With HSE, we obtain for Al6N3PAs2 (P31m) (remark: without LO-TO splitting) a highest-frequency Γ mode without LO–TO splitting of 664 1/cm.

With r²SCAN, we obtain for Cu₂CdIn₂Se₅ (No. 8) (remark: without LO-TO splitting) a highest-frequency Γ mode without LO–TO splitting of 225 1/cm.

With GFN1-xTB (tight binding), we obtain for Sn₃Si₇ (No. 119) (-0.5% biaxial strain in the (001) plane) (remark: without LO-TO splitting) a highest-frequency Γ mode without LO–TO splitting of 440 1/cm.

Calculations on zinc-blende gallium arsenide (No. 216) with GFN1-xTB (tight binding) (remark: without LO-TO splitting) yield a highest-frequency Γ mode without LO–TO splitting of 213 1/cm. When GaAs (F-43m) is measured, the highest zone-centre phonon is 268.2 cm⁻¹ (far-infrared ellipsometry).